{"formula": "SO2", "sg": "Ama2", "xc": "HSE06+BSE", "binding energy of the lowest zero-momentum exciton [eV]": 2.138, "EX (lowest bright state) [eV]": 4.143, "index of refraction n at a wavelength of 589 nm accounting for electron-hole attraction": 1.943, "observed": "SO2 (Aea2): refractive index = 1.48 (film, at 670 nm, 85 K, two-angle laser interferometry)"}
{"formula": "H2Lu2SeTe", "sg": "P-6m2", "xc": "MS2", "remark": "doubtful: it includes the strain energy of another functional's geometry", "ΔHf [eV per atom]": -1.29}